Simulation summary

crystal & symmetry & measured & method & Tc obtained by solving the anisotropic Eliashberg equations [K] \\
\hline
AlBaGe & P63/mmc & AlBaGe (P-6m2): superconducting temperature = 6.3 K (by magnetic susceptibility, on a pressed powder) & anisotropic Eliashberg theory in PBEsol & 6.4 \\
CaPPt & P-6m2 & - & anisotropic Eliashberg theory in PBEsol & 2.3 \\
PPdSr & P-6m2 & - & anisotropic Eliashberg theory in PBEsol & 0.7 \\
BaCIr2 & P4/mmm & - & anisotropic Eliashberg theory in PBEsol & 1.2 \\
NaLaCu2Sb2 & P-6m2 & - & anisotropic Eliashberg theory in PBEsol & 0.0 \\
BeLa2N2 & I4/mmm & - & anisotropic Eliashberg theory in PBEsol & 12.6 \\
PdTcTi2 & Fm-3m & - & anisotropic Eliashberg theory in PBEsol & 0.5 \\
Cu2GaSr & R-3m & - & anisotropic Eliashberg theory in PBEsol & 0.4 \\
CNb & P63/mmc & CNb (NaCl type, Fm-3m): superconducting temperature = 11.6 K & anisotropic Eliashberg theory in PBEsol & 1.5 \\
BaIrSi & P213 & - & anisotropic Eliashberg theory in PBEsol & 6.6 \\
Sc2OsIr & Fm-3m & - & anisotropic Eliashberg theory in PBEsol & 0.0 \\
HfTc2Sb & Fm-3m & - & anisotropic Eliashberg theory in PBEsol & 0.0 \\